Calculated properties

Crystal, Symmetry, expt., Theory, Bulk modulus B_0 [GPa]
Fe6AlTi4O16(AsO4), C2, -, r²SCAN+U, 122
HfVO3, P63/mmc, -, r²SCAN+U, 161
Li6Ir2O7, C2/m, -, r2SCAN, 64
BaMgAsF, R-3m, -, r²SCAN+rVV10, 54
Cu3NbTe4, P3m1, -, r²SCAN+rVV10, 65
ZnGa2Se4, P21/m, "ZnGa2Se4 (defect stannite, I-42m): bulk modulus = 47 GPa (powder, 300 K, high-pressure X-ray diffraction)", r²SCAN+rVV10, 42
K3Mn5Al2TiO16, P-1, -, r²SCAN+rVV10, 104
V9Os3Ir2B22, P-6m2, -, r2SCAN, 304
GdSbO3, P21/m, -, r2SCAN, 47
ZnCo2O4, Fd-3m, -, r²SCAN+U, 229
TiVOsAl, F-43m, -, r2SCAN, 194
TaNiAs, Pnma, -, r2SCAN, 208
BiNi2ScO6, R3, -, r²SCAN+U, 166
Mg2Ta9Be36C28, P4/mmm, -, r2SCAN, 224
NiPd2CuAu4, P4/mmm, -, PBEsol, 186
K5BaNb6O18, Immm, -, r2SCAN, 194
Ca2LuY2Co5C5, P42/mmc, -, r2SCAN, 113
Cu4MgO5, I4/m, -, r2SCAN, 122
Ta2MoFe6, R-3m, -, r2SCAN, 194
Mn2Ir3Al3, P4/mmm, -, r2SCAN, 172
SrFe4C3, P4/mmm, -, r2SCAN, 127
Cr2Hg2C, P-3m1, -, r2SCAN, 104
L12-ordered NiPd3, -, -, r2SCAN, 187
Li4TaV2Mo5N12, P321, -, PBEsol, 255
Fe4AlGeSi3, P4mm, -, r2SCAN, 218
CrB2, I41/amd, "CrB2 (P6/mmm): bulk modulus = 230 GPa (powder, high-pressure X-ray diffraction)", r2SCAN, 265
ordered Hg0.2Zn0.8Se, I-4, -, r²SCAN+rVV10, 65
Cu2Mn4WTe8, P-42m, -, r²SCAN+rVV10, 21
KGa2SbSe2, P-4m2, -, r²SCAN+rVV10, 39
CuMnO2, Pnma, "CuMnO2 (monoclinic distorted delafossite, C2/m): bulk modulus = 116 GPa (powder, synchrotron XRD in diamond anvil cell)", r²SCAN+U, 137
MnNiSi2, P21, -, r2SCAN, 185
TiWB2, Pmc21, -, PBEsol, 297